Calculated properties

Calculations on Cl3Si (C2/m) (+4.5% shear, axes [010] and [100]) with HSE06@PBE yield a calculated minimum direct band gap of 6.199 eV. Calculations on Ag2BaSe4Sn (I222) (uniaxially strained by +1.5% along [001]) with MACE-MPA-0+D3(BJ) (machine-learned potential) yield a cell volume per atom of 27 Å³ per atom. Experiment gives unstrained Ag2BaSe4Sn (I222) a volume of 27.81 Å³/atom (298 K, diffraction).